| Crystal | Symmetry | System | Functional | Remark | Result | measured |
|---|---|---|---|---|---|---|
| TaIrNi2 | P4/mmm | keeping the TaCoNi2 lattice | r²SCAN | - | bulk modulus 413 GPa | - |
| ScFeC2 | Amm2 | - | LDA | - | volume 10 Å³/atom | - |
| PdSi | F-43m | - | GGA-PBEsol | - | density of states within about 0.2 eV of the Fermi level 0.431 states/eV per atom; mean Fermi velocity 9.890 10⁵ m/s; energy relative to the Pnma structure 603.9 meV/atom | - |
| AgInS2 | P-4m2 | - | optPBE-vdW | doubtful: it includes the strain energy of another functional's geometry | energy relative to the Pmn21 order -59.91 meV/atom | - |
| UCuSb2 | P4/nmm | - | LDA | - | density of states within about 0.2 eV of the Fermi level 2.147 states/eV per atom; spin polarisation near the Fermi level 82.96 %; largest spin moment on one atom 1.990 μB | - |
| TiTaMoCo | Imm2 | - | r²SCAN | - | density of states within about 0.2 eV of the Fermi level 0.837 states/eV per atom; mean Fermi velocity 3.120 10⁵ m/s; spin polarisation near the Fermi level 25.20 %; shear modulus (Hill average) 64.53 GPa; Young's modulus (Hill average) 173.4 GPa; largest spin moment on one atom 1.544 μB | - |
| LaCu5 | F-43m | - | GGA-PBEsol | - | energy of formation -0.1 eV/atom | LaCu5 (P6/mmm): formation enthalpy = -75.7 kJ/mol (298 K) |
| Y2AuPd3 | P4mm | [100] axis strained uniaxially by +0.5% | HSE | - | energy relative to the unstrained cell 0.103 meV/atom; uniaxial stress, positive in tension 0.332 GPa | - |
| TlSbF6 | R-3 | - | SevenNet-l3i5 (machine-learned potential) | - | volume 18 Å³/atom | - |
| Ni5GeSi | P4/mmm | - | TM | - | density of states within about 0.2 eV of the Fermi level 0.274 states/eV per atom | - |
| Ge2Si2C | Imm2 | ε_biax = -3.6% in the (100) plane | TM | - | density of states within about 0.2 eV of the Fermi level 0.077 states/eV per atom | - |
| ordered Hf0.25Ti0.75O2 | C2/m | - | HSE | - | computed smallest direct gap 3.456 eV | - |
| Ta2MnPt9 | P4/mmm | keeping the Zr2MnPt9 lattice | r²SCAN | - | density of states within about 0.4 eV of the Fermi level 0.334 states/eV per atom; spin polarisation near the Fermi level -0.59 %; shear modulus (Hill average) 103.8 GPa; Young's modulus (Hill average) 269.8 GPa; elastic constant C11 344.2 GPa; elastic constant C12 167.2 GPa | - |
| SrAg4Zn | P-6m2 | - | HSE | - | energy of formation -0.2 eV/atom | - |
| Li2O | Pnma | - | r²SCAN | - | hole mass (harmonic mean over directions) 1.563 m_e | - |
| BaNiGa2 | Cmcm | shear strain of +1.12% between the [001] and [010] directions | r²SCAN | - | density of states within about 0.2 eV of the Fermi level 0.563 states/eV per atom; energy relative to the unstrained cell 0.203 meV/atom; shear stress 0.268 GPa | - |
| Au4Ni | I4/mmm | - | LDA | - | volume 15 Å³/atom | - |
| Mn2Pd3Ni | C2/m | [010] axis strained uniaxially by -1.6% | r²SCAN | - | computed band gap 0.0 eV | - |
| RuO4 | C2/c | - | evGW0@r2SCAN | - | computed smallest direct gap 5.274 eV | - |
| Ti4CoAu | P4/mmm | - | r²SCAN | - | energy of formation -0.3 eV/atom | - |
| orthorhombic MoB | - | ε_biax = -0.5% in the (100) plane | HSE | - | computed band gap 0.0 eV | unstrained MoB (β, Cmcm): band gap = 0 eV (metallic, no gap) |
| ordered PbS0.2Te0.8 | R-3m | - | GFN1-xTB (tight binding) | - | elastic constant C44 115.8 GPa; Poisson's ratio (Hill average) 0.288; longitudinal speed of sound in a polycrystal 4.253 km/s; transverse speed of sound in a polycrystal 2.319 km/s; elastic Debye temperature 252.0 K | - |
| CsIF2 | P6_3/mmc | - | WC | - | volume 33 Å³/atom | - |
| Y4SnSbS2 | P2/m | - | HSE | - | density of states within about 0.2 eV of the Fermi level 0.272 states/eV per atom | - |
| Li3SbS3 | R-3 | - | GGA-PBEsol | - | volume 20 Å³/atom | - |
| Na2CdCl4 | C2/m | - | MACE-MPA-0 (machine-learned potential) | - | volume 25 Å³/atom | - |
| Ba2BiTaO6 | Pmm2 | -3% strain along [010], no Poisson relaxation | GGA-PBEsol | - | computed smallest direct gap 2.327 eV | Ba2BiTaO6 (R-3): band gap = 3.2 eV (film, 40 nm, optical absorption) |
| MgCoPt2B | P4/mmm | on the lattice of MgCoNi2B | GGA-PBEsol | doubtful: the average over energy may be far from the value at the Fermi level itself, and can even change the other way | density of states within about 0.2 eV of the Fermi level 0.209 states/eV per atom | - |
| ordered Sn0.25Ge0.75 | R3m | - | GGA-PBEsol | - | volume 26 Å³/atom | - |
| NbMo2CrN4 | P3m1 | - | r²SCAN | - | volume 10 Å³/atom | - |
| Ti3MoC3N | R3m | under biaxial strain of -2.25% in the (10-10) plane, other dimensions fixed | r²SCAN | doubtful | energy relative to the unstrained cell 24.13 meV/atom | - |
| TiPtTe4 | P-3m1 | - | r2SCAN+rVV10 | - | density of states within about 0.4 eV of the Fermi level 0.501 states/eV per atom | - |